First-principles data

r²SCAN run on Zn3Ga2O6 (R3m, #160) finished: heat of formation = -1.80 eV per atom
AM05 run on MnZn2CoSe4 (P-42m), +1.5% uniaxial strain along [001] finished: total magnetic moment per atom = 0.94 μB/atom
PBEsol run on lithium niobate-type MgTiO3, under biaxial strain of +2% in the (10-10) plane finished: cell volume per atom = 10.4 A^3/atom; vs measured: unstrained MgTiO3 (R-3): volume 10.25 Å³/atom (diffraction)
PET-OMat-S (machine-learned potential) run on WCo3Al2 (P4/mmm), +0.75% biaxial strain in the (001) plane (remark: without LO-TO splitting) finished: highest phonon wavenumber at q = 0 (without LO–TO splitting) = 374 cm⁻¹
PBEsol run on Sr3VBiO8 (R3m, #160) finished: cell volume per atom = 15.3 A^3/atom
HSE06 run on Rb3RhF6 (R-3) finished: theoretical band gap = 4.74 eV
PBEsol run on BaCa2Mg (P4/mmm) finished: Debye temperature Θ_D from the average sound velocity = 185.4 K
r²SCAN run on HfNbRuZn (I4/mmm) finished: calculated density = 10.94 g/cm3, avg. NN distance r_NN = 2.767 Å, lattice parameter a = 4.445 Å, cell length c = 13.45 Å, average nearest-neighbor distance around Hf (CN = 8) = 2.787 Å, average nearest-neighbor distance around Nb (CN = 8) = 2.787 Å
rVV10 run on Mo3S3Se2Te (P3m1), -0.8% uniaxial strain along [1-100] finished: theoretical band gap = 0.00 eV
LDA run on LiAuH2 (R-3m, #166), uniaxially strained by -1% along [11-20] finished: lowest Γ-point phonon frequency excluding acoustic modes (imaginary reported as negative) = 242.3 cm⁻¹
TM run on In4Sn (C2/m, #12), under biaxial strain of +1.5% in the (001) plane finished: cell volume per atom = 25.7 A^3/atom
r²SCAN run on Hf3TaCN3 (P3m1, #156) finished: N(E) within ~0.2 eV of E_F = 0.234 states/eV per atom
PET-OMat-S (machine-learned potential) run on SrCaSc4O8 (F-43m, #216), under biaxial strain of +2.25% in the (110) plane finished: cell volume per atom = 14.4 A^3/atom
GW (G₀W₀@r2SCAN) run on Ag2GeTe2S (Cmc21, #36) finished: theoretical lowest direct bandgap = 0.825 eV
PBEsol run on cubic Cs2AgBiBr6 finished: single-crystal elastic constant C44 = 7.28 GPa, Poisson's ratio from the Hill-averaged bulk and shear moduli = 0.340, speed of sound (longitudinal, polycrystalline) = 2.806 km/s, transverse sound velocity v_t of the polycrystalline aggregate = 1.380 km/s, Debye temperature Θ_D from the average sound velocity = 141.0 K; vs measured: C44 10.1 GPa (single crystal, 293 K, Brillouin light scattering)
PBEsol run on BeHgS2 (I-42d, #122) finished: hole effective mass m_h* harmonically averaged over directions = 0.472 m₀, Voigt–Reuss–Hill shear modulus = 34.08 GPa, Hill Young's modulus E_H = 89.16 GPa, relative energy vs. the P-4m2 polymorph = -51.29 meV atom⁻¹, Poisson's ratio from the Hill-averaged bulk and shear moduli = 0.308
PBEsol run on CsLi2Cl3 (Immm, #71) finished: cell volume per atom = 23.6 A^3/atom
r²SCAN run on TiPdCuIn (F-43m) finished: cell volume per atom = 15.7 A^3/atom
r2SCAN+D3(BJ)-ATM run on CdZrO3 (Pnma) finished: cell volume per atom = 12.6 A^3/atom
HSE06 run on TiGe (P213, #198) (remark: without LO-TO splitting) finished: highest phonon wavenumber at q = 0 (without LO–TO splitting) = 305 cm⁻¹
PBEsol run on LiInS2 (Pmn21, #31) finished: m_e* = 0.25 m₀
r²SCAN run on In2TeS5 (P1, #1) finished: heat of formation = -0.40 eV per atom
PBEsol run on Cu2CdO4 (I41/amd) (remark: doubtful) finished: static k value = 15.0
r²SCAN run on Sc2Zn3Al (Cm, #8) finished: electron-phonon coupling strength λ = 0.497, mean free path of electrons at room temperature = 4.629 nm